DFT results

When Ni2CdP2O8 (#70) is calculated with PBE+U, the cell length a is 6.761 Å, the cell parameter along the b axis is 12.05 Å and the c lattice constant is 15.48 Å.
When La2FeTiS6 (Fm-3m) (at 4.5 GPa) is calculated with DFT-PBEsol, the cell length a is 8.964 Å, the calculated density is 5.292 g/cc, the average distance from each atom to its closest neighbor is 2.386 Å, the min. La–1NN distance is 3.170 Å, the largest La–ligand distance in the first coordination shell is 3.170 Å and the relative change in volume ΔV/V0 is -3.813 %.
When a sheet of GeO (germanium(II) oxide) is calculated with DFT-PBE (remark: doubtful), the cell length a is 4.454 Å.
Experimentally, PbCu2O2 (C2/c) has a = 8.223, b = 8.289, c = 6.015 Å (diffraction, on the paper's own axes). When PbCu2O2 (#15) is calculated with DFT-PBE, the cell length a is 8.267 Å, the cell parameter along the b axis is 8.443 Å, the c lattice constant is 6.109 Å, the calculated density is 7.745 g/cc, the average distance from each atom to its closest neighbor is 1.960 Å and the lattice parameter β (conventional cell) is 132.5 °.
We ran DFT-PBEsol on a sheet of VRe2S4Se2 and found that its cell length a is 3.130 Å, its cell parameter along the b axis is 16.67 Å, its average distance from each atom to its closest neighbor is 2.371 Å, its distance between the outermost atomic planes is 3.220 Å, its min. S–1NN distance is 2.317 Å and its largest S–ligand distance in the first coordination shell is 2.414 Å.
When Al2NP (#160) is calculated with DFT-PBEsol, the cell length a is 3.445 Å, the c lattice constant is 17.44 Å, the calculated density is 2.749 g/cc, the average distance from each atom to its closest neighbor is 2.027 Å, the min. P–1NN distance is 2.252 Å and the largest P–ligand distance in the first coordination shell is 2.344 Å.
We ran rev-vdW-DF2 on PdSeS (#29) (biaxially strained by -2% in the (001) plane) and found that its cell length a is 5.663 Å, its cell parameter along the b axis is 5.571 Å, its c lattice constant is 7.736 Å, its calculated density is 5.918 g/cc, its average distance from each atom to its closest neighbor is 2.289 Å and its min. Se–1NN distance is 2.269 Å.
Measurements on WFeBa2O6 (I4/mmm) find a = 5.745, c = 8.111 Å (diffraction). When WFeBa2O6 (#139) is calculated with PBE+U, the cell length a is 5.900 Å and the c lattice constant is 8.111 Å.
When NaLaS2 (sodium lanthanum sulfide) (#141) (initial symmetry I41/amd) is calculated with DFT-PBEsol, the cell length a is 5.731 Å, the c lattice constant is 12.06 Å, the calculated density is 3.789 g/cc, the average distance from each atom to its closest neighbor is 2.854 Å and the minimum distance from La to any other atom is 2.849 Å.
We ran DFT (LDA) on NbZrHf2O8 (#25) (biaxially strained by +2.4% in the (010) plane) and found that its cell length a is 3.611 Å, its cell parameter along the b axis is 3.464 Å, its c lattice constant is 10.32 Å, its calculated density is 8.610 g/cc, its average distance from each atom to its closest neighbor is 2.035 Å and its min. Hf–1NN distance is 2.029 Å.
We ran DFT-r2SCAN on PbSi9 (#82) and found that its cell length a is 8.798 Å, its c lattice constant is 5.577 Å, its calculated density is 3.539 g/cc, its average distance from each atom to its closest neighbor is 2.383 Å, its min. Pb–1NN distance is 2.629 Å and its largest Pb–ligand distance in the first coordination shell is 2.629 Å.
Experimentally, unstrained ZnSiO3 (ilmenite, R-3) has a density of 5.253 g/cm³ (X-ray density, powder X-ray diffraction). We ran DFT-PBEsol on ZnSiO3 (zinc metasilicate) (#72) (under uniaxial strain of +0.5% in the [010] direction) and found that its cell length a is 9.343 Å, its cell parameter along the b axis is 10.97 Å, its c lattice constant is 5.492 Å, its calculated density is 3.338 g/cc, its average distance from each atom to its closest neighbor is 1.691 Å and its min. O–1NN distance is 1.629 Å.
Experiment gives BiFeO3 (rhombohedral R3c) at ambient pressure a density of 8.33 g/cm³ (powder, X-ray density, XRD Rietveld). Experiment gives BiFeO3 (rhombohedral perovskite, R3c) at ambient pressure a = 5.581, c = 13.876 Å (powder, calcined at 800 C, multiphase sample, XRD Rietveld). We ran DFT-PBE on rhombohedral BFO (at 3 gigapascals) and found that its cell length a is 5.584 Å, its c lattice constant is 13.78 Å, its calculated density is 8.378 g/cc and its average distance from each atom to its closest neighbor is 2.023 Å.
When NbTaLi2O6 (#5) (biaxially strained by -0.5% in the (100) plane) is calculated with DFT-PBEsol, the cell length a is 5.048 Å, the cell parameter along the b axis is 9.547 Å, the c lattice constant is 5.020 Å, the calculated density is 5.401 g/cc, the average distance from each atom to its closest neighbor is 1.980 Å and the min. Ta–1NN distance is 1.959 Å.
We ran DFT-PBE on Hg2V2Sr (#12) and found that its cell length a is 9.970 Å, its cell parameter along the b axis is 5.402 Å, its c lattice constant is 9.692 Å and its lattice parameter β (conventional cell) is 117.1 °.
In the lab, TiS3 (P21/m) shows a = 4.973, b = 3.405, c = 8.815 Å (powder XRD at room temperature, on the paper's own axes) and a density of 3.25 g/cm³ (x-ray). When TiS3 (titanium trisulfide) (#11) is calculated with PBE+D3(BJ), the cell length a is 4.898 Å, the cell parameter along the b axis is 3.375 Å, the c lattice constant is 8.666 Å, the calculated density is 3.366 g/cc, the average distance from each atom to its closest neighbor is 2.247 Å and the lattice parameter β (conventional cell) is 97.14 °.
When InPt2Gd2 (#55) is calculated with PBE+U, the cell length a is 7.743 Å, the cell parameter along the b axis is 16.09 Å and the c lattice constant is 3.768 Å.
When SnGeO2 (Cmc21) is calculated with rev-vdW-DF2, the cell length a is 4.702 Å, the cell parameter along the b axis is 4.903 Å, the c lattice constant is 11.45 Å, the calculated density is 5.618 g/cc and the average distance from each atom to its closest neighbor is 1.985 Å.
We ran DFT-PBEsol on a sheet of FeMnBr4 (in-plane uniaxial ε = +2%, ⊥ shortest lattice translation) and found that its cell length a is 3.695 Å, its cell parameter along the b axis is 6.606 Å, its average distance from each atom to its closest neighbor is 2.606 Å, its distance between the outermost atomic planes is 2.975 Å, its min. Br–1NN distance is 2.591 Å and its largest Br–ligand distance in the first coordination shell is 2.676 Å.
When Bi2STe2 (tetradymite, R-3m) is measured, the density is 7.581 g/cm³ (natural mineral). We ran PBE+D3(BJ) on Bi2STe2 (#160) and found that its cell length a is 4.259 Å, its c lattice constant is 29.06 Å, its calculated density is 7.693 g/cc and its average distance from each atom to its closest neighbor is 2.967 Å.
We ran DFT-PBE on Sr2PdZnSi6 (Cm) (at 15 GPa) and found that its cell length a is 10.37 Å, its cell parameter along the b axis is 4.196 Å, its c lattice constant is 8.310 Å, its calculated density is 5.162 g/cc, its average distance from each atom to its closest neighbor is 2.515 Å and its min. Si–1NN distance is 2.355 Å.
When WSSe (#164) (biaxially strained by -1.2% in the (0001) plane) is calculated with PBE+D3(BJ), the cell length a is 3.177 Å, the c lattice constant is 12.53 Å, the calculated density is 8.943 g/cc, the average distance from each atom to its closest neighbor is 2.445 Å, the min. S–1NN distance is 2.405 Å and the largest S–ligand distance in the first coordination shell is 2.405 Å.
When Mn4WVTi2 (#166) is calculated with DFT-PBEsol, the cell length a is 4.126 Å, the c lattice constant is 20.19 Å, the calculated density is 9.209 g/cc and the average distance from each atom to its closest neighbor is 2.493 Å.
We ran DFT-r2SCAN on ScLaB2O6 (#148) (under uniaxial strain of +0.75% in the [11-20] direction) and found that its cell length a is 4.983 Å, its c lattice constant is 16.46 Å, its calculated density is 4.221 g/cc, its average distance from each atom to its closest neighbor is 1.561 Å, its min. Sc–1NN distance is 2.109 Å and its largest Sc–ligand distance in the first coordination shell is 2.119 Å.
In the lab, unstrained GaAsO4 (hexagonal, P3121) shows a density of 4.2 g/cm³ (calculated from X-ray cell). In the lab, unstrained GaAsO4 (low quartz type, P3121) shows a = 5 Å. When alpha-GaAsO4 (P3121) (+3% biaxial strain in the (11-20) plane) is calculated with DFT-PBE, the cell length a is 5.202 Å, the c lattice constant is 12.01 Å, the calculated density is 3.794 g/cc, the average distance from each atom to its closest neighbor is 1.743 Å, the min. As–1NN distance is 1.717 Å and the largest As–ligand distance in the first coordination shell is 1.722 Å.
When Ge2Bi2Se5 (P-3m1) is calculated with r2SCAN+rVV10, the cell length a is 4.062 Å, the c lattice constant is 16.32 Å, the calculated density is 6.819 g/cc and the average distance from each atom to its closest neighbor is 2.827 Å.
We ran DFT-PBEsol on Mg3ZnO4 (P3m1) (+1.5% biaxial strain in the (11-20) plane) and found that its cell length a is 3.309 Å, its c lattice constant is 10.34 Å, its calculated density is 3.480 g/cc, its average distance from each atom to its closest neighbor is 1.983 Å, its min. O–1NN distance is 1.974 Å and its largest O–ligand distance in the first coordination shell is 2.007 Å.
When SnGe3Se4 (#6) (under uniaxial strain of +1.5% in the [010] direction) is calculated with rev-vdW-DF2, the cell length a is 4.358 Å, the cell parameter along the b axis is 4.023 Å, the c lattice constant is 11.23 Å, the calculated density is 5.504 g/cc, the average distance from each atom to its closest neighbor is 2.613 Å and the min. Ge–1NN distance is 2.558 Å.
When V3Sr2O9 (#9) is calculated with PBE+U, the cell length a is 7.662 Å, the cell parameter along the b axis is 16.50 Å, the c lattice constant is 7.088 Å and the lattice parameter β (conventional cell) is 120.0 °.
When NbMo3S7Se (Pm) (+1.5% biaxial strain in the (001) plane) is calculated with r2SCAN+D3(BJ), the cell length a is 5.683 Å, the cell parameter along the b axis is 3.280 Å, the c lattice constant is 12.19 Å, the calculated density is 5.001 g/cc, the average distance from each atom to its closest neighbor is 2.429 Å and the min. Mo–1NN distance is 2.411 Å.
We ran DFT-r2SCAN on Si3SnC2 (#150) and found that its cell length a is 5.960 Å, its c lattice constant is 5.716 Å, its calculated density is 4.287 g/cc and its average distance from each atom to its closest neighbor is 1.923 Å.
We ran DFT-PBEsol on Ta3NbO10 (Pm) and found that its cell length a is 3.888 Å, its cell parameter along the b axis is 3.834 Å, its c lattice constant is 12.97 Å, its calculated density is 6.836 g/cc, its average distance from each atom to its closest neighbor is 1.893 Å and its lattice parameter β (conventional cell) is 90.06 °.